Computed values

## Pt2InP [Pmn21], +1% uniaxial strain along [001]
DFT (PBEsol) results
mean density of states in a window of roughly ±0.2 eV centred on EF: 0.309 states/eV per atom
strain energy per atom: 0.730 meV/atom
uniaxial normal stress (compression negative): 1.360 GPa

## WZ aluminum arsenide, +3% isotropic strain within the (0001) plane
DFT (PBEsol) results
remark: without LO-TO splitting
maximum zone-center phonon frequency (no LO-TO splitting): 345 1/cm
lab value: unstrained AlAs (zinc blende, F-43m): highest zone-centre phonon 363 cm⁻¹ (Raman)